Computed values

ordered InGa0.5Al0.5O3 [R-3, no. 148], (11-20) facet, slab thickness = 5.3 Å
functional: HSE06@PBE
calculated band gap: 3.10 eV

NiPdGeSi [Pmn2_1, no. 31], (100) facet, slab thickness = 6.9 Å
functional: BLYP
calculated band gap: 0.00 eV

Al2NiCo [P4/mmm, no. 123]
functional: PW91
calculated band gap: 0.00 eV

rhombohedral BiI3
functional: rev-vdW-DF2
calculated band gap: 2.29 eV
expt.: optical gap 1.67 eV (rhombohedral R-3, single crystal)